Calculations on rock-salt zinc monoxide (Fm-3m, #225) (external pressure of 12 GPa) with PET-OMAD-S (machine-learned potential) (remark: without LO-TO splitting) yield a highest phonon wavenumber at q = 0 (without LO–TO splitting) of 300 1/cm. Measurements on ZnO (P63mc) at ambient pressure find a highest zone-centre phonon of 551.7 cm⁻¹ (single crystal, 10 K, inelastic neutron scattering). With PET-OMat-S (machine-learned potential), we obtain for AuGa2 (Fm-3m, #225) (-1.5% biaxial strain parallel to (001)) a ΔE vs. the undeformed cell of 1.527 meV/atom and a ⟨σ_∥⟩ (tension positive) of -0.610 GPa. Calculations on AlSb (F-43m) with revPBE+D3(BJ) yield a calculated bandgap of 1.28 eV. Experimentally, it has a band gap of 1.65 eV (indirect). With DFT (PBEsol), we obtain for ScYAl2N4 (R3m, #160) a mean atomic volume of 10.5 A^3/atom. Calculations on AlB2-type magnesium diboride with revPBE+D3(BJ) yield a calculated bandgap of 0.00 eV. As measured, it has a band gap of 0 eV (a metal, no gap). Calculations on B2 ScCu with SCAN yield a mean atomic volume of 16.8 A^3/atom. In experiments on it, the volume is 17.26 Å³/atom (diffraction). With PET-OMAD-S (machine-learned potential), we obtain for MgGeS3 (R-3) a bulk modulus B of 76 GPa. Calculations on RbK3I4 (Pm-3m, #221) with PET-OMAD-S (machine-learned potential) yield a bulk modulus B of 11 GPa. With DFT (PBEsol), we obtain for zinc-blende aluminum monophosphide (+1% biaxial strain in (001), no Poisson relaxation) a hole conductivity effective mass (directional harmonic mean) of 0.338 m_0, a ΔE vs. the undeformed cell of 2.333 meV/atom and a ⟨σ_∥⟩ (tension positive) of 1.865 GPa. With r2SCAN meta-GGA, we obtain for TaNbCN (P3m1, #156) (lattice fixed to that of TaMoCN) an average DOS within approximately ±0.2 eV of the Fermi level of 0.456 states/eV per atom and an avg. Fermi velocity v_F of 4.449 10⁵ m/s. Calculations on Ru2RhNi (P3m1, #156) with DFT (PBEsol) yield a bulk modulus B of 295 GPa. Calculations on AlB2-type YB2 (P6/mmm) (-1% uniaxial strain along [11-20]) with DFT (PBEsol) yield a mean atomic volume of 11.7 A^3/atom. When unstrained YB2 (P6/mmm) is measured, the volume is 12.12 Å³/atom (diffraction). Calculations on Mg3Sn2S2 (R-3m, #166) with r2SCAN meta-GGA yield a lowest Γ-point phonon frequency excluding acoustic modes (imaginary reported as negative) of -66.78 1/cm. With PET-OMAD-S (machine-learned potential), we obtain for K2IF (P4/mmm, #123) a mean atomic volume of 34.2 A^3/atom. With DFT-LDA, we obtain for antifluorite dimagnesium silicide (+1.5% strain applied along the [001] axis) (remark: doubtful: the gap is so narrow that the bands may be crossed or inverted) a calculated bandgap of 0.11 eV. Experimentally, unstrained Mg2Si (Fm-3m) has a band gap of 0.79 eV. Calculations on AlBP2 (P3m1) (+1.5% uniaxial strain along [1-100]) with DFT (PBEsol) yield a mean atomic volume of 15.9 A^3/atom.